Calculated properties

Mn3CrP6Te2O24 [P1]; r²SCAN+U; enthalpy of formation: -2.17 eV per atom
YMg3Ni2 [C2/m]; DFT (r2SCAN); enthalpy of formation: -0.14 eV per atom
Sr2NiIr3Ga4 [P-4m2]; DFT (r2SCAN); enthalpy of formation: -0.58 eV per atom
CuMg3Cl8 [C2/m]; r²SCAN+rVV10; enthalpy of formation: -1.85 eV per atom
Fe2RuRh5 [Pbam]; DFT (r2SCAN); enthalpy of formation: -0.05 eV per atom
Au2Al2Sn [P63/mmc]; DFT (r2SCAN); enthalpy of formation: -0.33 eV per atom
Y6GeTe3S2 [C2/m]; r²SCAN+rVV10; enthalpy of formation: -1.79 eV per atom
Hf3Zr3AlBi2 [P-62m]; DFT (r2SCAN); enthalpy of formation: -0.43 eV per atom
La6CoNi3 [P21/c]; DFT (r2SCAN); enthalpy of formation: -0.11 eV per atom
NaCaB5O9 [P21/c]; DFT (r2SCAN); enthalpy of formation: -2.73 eV per atom
Na2Co2(C2O4)3·2H2O [P21/c]; r²SCAN+U+rVV10; enthalpy of formation: -1.36 eV per atom
Ti5Al2Sn [I4/mmm]; DFT (r2SCAN); enthalpy of formation: -0.38 eV per atom
LaRuSn3 [I4mm]; DFT (r2SCAN); enthalpy of formation: -0.52 eV per atom
BWO (Bi2WO6) [Cmc21]; DFT (r2SCAN); enthalpy of formation: -1.84 eV per atom; vs observed: Bi2WO6 (Pca21): formation enthalpy = -1441 kJ/mol (oxide-melt solution calorimetry)
HfFeGe2 [Pbam]; DFT (r2SCAN); enthalpy of formation: -0.40 eV per atom
AgPt2Te3 [P-3m1]; DFT (r2SCAN); enthalpy of formation: -0.33 eV per atom
BaAgHgF6 [P1]; DFT (r2SCAN); enthalpy of formation: -2.31 eV per atom
Ti6Ni2N [C2/m]; DFT (r2SCAN); enthalpy of formation: -0.66 eV per atom
TiTaB3 [Cmcm]; DFT (r2SCAN); enthalpy of formation: -1.01 eV per atom
Sr5PbO6 [C2/m]; DFT (r2SCAN); enthalpy of formation: -2.67 eV per atom
Sr2PdAs2 [C2/m]; r²SCAN+rVV10; enthalpy of formation: -1.12 eV per atom
BiAuS2 [P1]; r²SCAN+rVV10; enthalpy of formation: -0.21 eV per atom
Ca3Pt4Ge4 [Immm]; DFT (r2SCAN); enthalpy of formation: -0.90 eV per atom
Hf2ZnC [R-3m]; DFT (r2SCAN); enthalpy of formation: -0.65 eV per atom